Task: estimate the DFT (PBEsol) result for orthorhombic Mo3Ge2Si4 (space group C222).
Answer: incompressibility 207 GPa

Task: estimate the rVV10 result for trigonal Hf3NbS8 (space group P-3m1).
Answer: incompressibility 41 GPa

Task: estimate the DFT (r2SCAN) result for cotunnite (lead(II) chloride) (space group Pnma) (2 GPa).
Answer: incompressibility 42 GPa
Experimentally, PbCl2 (Pnma) has a bulk modulus of 34 GPa (powder, high-pressure XRD equation of state).

Task: estimate the PET-MAD-S 1.6+D3(BJ) (machine-learned potential) result for trigonal Al8P4As3Sb (space group P3m1).
Answer: incompressibility 74 GPa

Task: estimate the DFT (LDA) result for Ca2PdO4 (space group Cmmm).
Answer: incompressibility 114 GPa

Task: estimate the DFT (PBEsol) result for cubic Cu3AgBr4 (space group P-43m).
Answer: incompressibility 49 GPa

Q: What does DFT (PBEsol) give for tetragonal ScYInGa (space group P4mm)?
A: The incompressibility is 72 GPa.

Task: estimate the DFT (r2SCAN) result for cubic Ba2RhTaO6 (space group Fm-3m).
Answer: incompressibility 178 GPa